B2 MgTm was studied in DFT (r2SCAN), where its volume equals 26.3 Å³/atom. In experiments on it, the volume is 26.24 Å³/atom (diffraction).
Within phonons alone in r2SCAN, at 300 K, Rh2BeGe [Fm-3m] is found to have a mean free path of electrons at 300 K in r2SCAN of 14.5 nm.
Within r2SCAN+rVV10, LiBiCl4 [I41/a] is found to have a formation energy of -1.51 eV/atom.
SnLi₁₂Sb₃ [Pm3̄m] was studied in DFT (r2SCAN), where its resistivity at 300 K of a square wire 8 nm wide in r2SCAN equals 80.0 μΩ cm.
Ti₂ScO₄ [I4/mmm] was studied in DFT (r2SCAN), where its largest atomic moment equals 0.57 μB, its magnetisation equals 0.00 T, its size of the spin polarisation at Fermi level equals 0.0 % and its lead of parallel spins over the best other order equals -17.8 meV per magnetic atom.
Within r2SCAN+rVV10, HgTl3 [R-3m] is found to have a spin polarisation of the current, negative for the minority spin of 0.0 %, a root-mean-square Fermi velocity of 11.95 10⁵ m/s, a lowest plasma frequency of any direction of 7.66 eV, a resistivity times mean free path of 9.2 10⁻¹⁶ Ω m², a resistivity times mean free path, along the best axis of 7.8 10⁻¹⁶ Ω m² and a resistivity times mean free path, along the worst axis of 10.1 10⁻¹⁶ Ω m².
Within r2SCAN+rVV10 with independent particles and HSE06's gap, Sb₂As₂Se₅I₂ [C2] (gap: HSE06, wavelength: 589, thickness: 500) is found to have an electronic permittivity by independent particles of 9.94.
AlReSi [P4/nmm] was studied in r2SCAN+rVV10, where its formation energy equals -0.52 eV/atom.
LiNaS [P4/nmm] (temperature: 300) was studied in Boltzmann equation in PET-MAD (on a structure that the potential relaxed and DFT didn't), where its mean lattice thermal conductivity at 300 K by the Boltzmann equation in a learned potential equals 3.80 W/(m K), its lattice thermal conductivity in its best direction at 300 K by the Boltzmann equation in a learned potential equals 4.10 W/(m K), its lattice thermal conductivity in its worst direction at 300 K by the Boltzmann equation in a learned potential equals 3.30 W/(m K), its ratio of the best direction's lattice thermal conductivity to the worst's at 300 K by the Boltzmann equation in a learned potential equals 1.24, its mean lattice thermal conductivity with one isotope of each element at 300 K by the Boltzmann equation in a learned potential equals 3.90 W/(m K) and its mean width of the phonons, as a share of their frequency, at 300 K by the Boltzmann equation in a learned potential equals 3.0 %.
AlMgSiN₃ [Cc] was studied in hybrid DFT (HSE06), where its theoretical band gap equals 5.50 eV.
Within r2SCAN, from the optical spectrum, NiPS [P2₁3] is found to have a plasma energy of the free electrons of 2.89 eV.
ScCu2Si2 [I4/mmm] was studied in DFT (r2SCAN), where its phonon-limited resistivity at 300 K along the best direction in r2SCAN equals 9.53 μΩ cm, its ratio of the highest to the lowest resistivity by direction in r2SCAN equals 1.13, its phonon-limited resistivity at 77 K by Ziman's formula in r2SCAN equals 1.13 μΩ cm, its rise of the phonon-limited resistivity with temperature at 300 K in r2SCAN equals 0.393 % per K, its Drude lifetime of the electrons at 300 K in r2SCAN equals 24.0 fs and its plasma energy in r2SCAN equals 4.53 eV.